| Compound | Symmetry | Case | Method | Remark | ω_max(Γ) [1/cm] | experimental value |
|---|---|---|---|---|---|---|
| Mo6PtSi | Pm-3 | - | PET-OMAD-S (machine-learned potential) | without LO-TO splitting | 318 | - |
| Mn2CoFe | P4/mmm | - | MEAM (force field) | without LO-TO splitting | 239 | - |
| Nb4Zr2C3 | C2/m | - | PET-OMAD-S (machine-learned potential) | without LO-TO splitting | 634 | - |
| In5AlP6 | P3m1 | - | PET-MAD-S 1.6 (machine-learned potential) | without LO-TO splitting | 435 | - |
| Cd4SnSe4Te | R3m | - | PET-OMat-S (machine-learned potential) | without LO-TO splitting | 152 | - |
| CaMg2Bi2 | P-3m1 | - | DFT-PBEsol | without LO-TO splitting | 233 | - |
| ordered Ta0.5Nb0.5W | Pmmm | - | PET-MAD-S 1.6 (machine-learned potential) | without LO-TO splitting | 216 | - |
| cubic perovskite cesium lead fluoride | - | - | DFT-PBE | doubtful; without LO-TO splitting | 152 | - |
| OsNi2Si | Fm-3m | - | SevenNet-l3i5 (machine-learned potential) | without LO-TO splitting | 167 | - |
| MnCu3 | Pm-3m | - | DFT-PBE | not the ground state; without LO-TO splitting | 234 | - |
| ordered Ge0.25Si0.75 | R3m | -0.75% (0001) biaxial strain | SevenNet-l3i5 (machine-learned potential) | without LO-TO splitting | 444 | Ge0.25Si0.75 (diamond-type random alloy, Fd-3m): highest zone-centre phonon 502 cm⁻¹ (film, 300 K, Raman scattering) |
| cadmium fluoride (CdF2) | P42/mnm | at 2.5 GPa | PET-OMAD-S+D3(BJ) (machine-learned potential) | without LO-TO splitting | 484 | CdF2 (Fm-3m) at ambient pressure: highest zone-centre phonon 315 cm⁻¹ (300 K, Raman scattering) |